Simulation summary

compound, space group, system, measured, theory, average volume per atom [Å3/atom]
WC-type niobium(III) nitride, #187, -3% uniaxial strain parallel to [11-20], unstrained NbN (P-6m2): volume 10.44 Å³/atom (diffraction), AM05, 10.5